Computed values

rev-vdW-DF2 predicts that beta-tungsten monoboride (+1.5% [001] uniaxial strain) has a calculated band gap of 0.00 eV. Experimentally, unstrained WB (β, orthorhombic Bf CrB-type, Cmcm) has a band gap of 0 eV (metallic, no gap).
BLYP predicts that Zr4Al2CN in No. 149 has a calculated band gap of 0.00 eV.
LDA predicts that GeSi2O6 in No. 5 (+0.5% [010] uniaxial strain) has a calculated band gap of 5.19 eV.
GGA-PBE predicts that Sr3Zr3In2N2 (strontium zirconium indium nitride) in No. 115 ((001) biaxial strain, ε∥ = +2.4%, ε⊥ = 0) has a calculated band gap of 0.00 eV.
GGA-PBE gives HfZrO4 (HZO) in No. 166 a calculated band gap of 3.45 eV.
HSE06@PBE gives RbAs (rubidium arsenide) in No. 19 (at 3 gigapascals) a calculated band gap of 1.42 eV.
optB88-vdW predicts that MoSSe in Cm has a calculated band gap of 0.73 eV. Experimentally, MoSSe (P3m1) has an optical gap of 1.68 eV (film, 1 layer, photoluminescence).
LDA predicts that hexagonal GST-147 in No. 164 (biaxial ε∥ = -1%, (0001) plane) has a calculated band gap of 0.00 eV. Measurements on GeSb4Te7 (amorphous) find an optical gap of 0.5 eV (film, optical transmission).
GW (G0W0 from PBE) gives MgZn3O4 (magnesium zinc oxide) in No. 156 (biaxial ε∥ = +1%, (11-20) plane) a calculated band gap of 2.45 eV. Measurements on Mg0.25Zn0.75O (alloy, wurtzite, P63mc) find a band gap of 3.8 eV (film, 300 K, optical absorption).
GGA-PBEsol predicts that α-bismuth (+1.5% [1-100] uniaxial strain) has a calculated band gap of 0.00 eV. Experiment gives unstrained Bi (R-3m) a smallest direct gap of 0.01 eV (semimetal, gap at L point, approximate).
revPBE+D3(BJ) predicts that Ga4Sn3Pb intermetallic in No. 121 (at 1.5 gigapascals) has a calculated band gap of 0.00 eV.
GFN1-xTB (tight binding) gives a sheet of PtZrSSe3 (+1.5% biaxial strain in its plane) a calculated band gap of 0.58 eV.
HSE06@PBE predicts that InTe in R3m (remark: doubtful: differences from other cells or methods may come from unequal k-meshes, smearings or other settings) has a calculated band gap of 0.66 eV. Experimentally, InTe (I4/mcm) has a band gap of 0.22 eV (polycrystal, optical absorption).
PBE+D3(BJ) predicts that Mo2Se3Te in P3m1 has a calculated band gap of 0.36 eV. In experiments on Mo2Se3Te (alloy, P63/mmc), the optical gap is 1.42 eV (1 layer, photoluminescence peak).
LDA gives Ta3NbC4 in Pmm2 (+0.5% uniaxial strain along [001]) a calculated band gap of 0.00 eV.
PBE+D3(BJ) predicts that VSe2 (vanadium diselenide) in No. 164 (sheared by +4.5% between the [11-20] and [1-100] axes) has a calculated band gap of 0.00 eV.
revTPSS gives W2CoNi intermetallic in No. 47 ((001) biaxial strain, ε∥ = +2.25%, ε⊥ = 0) a calculated band gap of 0.00 eV.
GGA-PBEsol gives Cd4HgSe5 (cadmium mercury selenide) in No. 156 (P3m1-ordered, unlike-pair fraction 20%) (remark: doubtful: the gap is so narrow that the bands may be crossed or inverted) a calculated band gap of 0.03 eV.
HSE predicts that CdHgSSe in No. 160 (at 4 gigapascals) has a calculated band gap of 0.85 eV.
GGA-PBE gives PtNi2 intermetallic in No. 164 a calculated band gap of 0.00 eV.
GGA-PBE gives Hf4Al2CN in P-3m1 (+1.5% biaxial strain in the (0001) plane) a calculated band gap of 0.00 eV.
GGA-PBE predicts that NaLiSO in No. 156 has a calculated band gap of 0.30 eV.
GGA-PBEsol gives ScInN2 in R-3m (at 4 GPa) a calculated band gap of 1.85 eV.
rev-vdW-DF2 predicts that β-bismuth monoiodide (biaxial ε∥ = +3.6%, (100) plane) has a calculated band gap of 0.30 eV. In the lab, unstrained BiI (C2/m) shows a band gap of 0.09 eV (ARPES).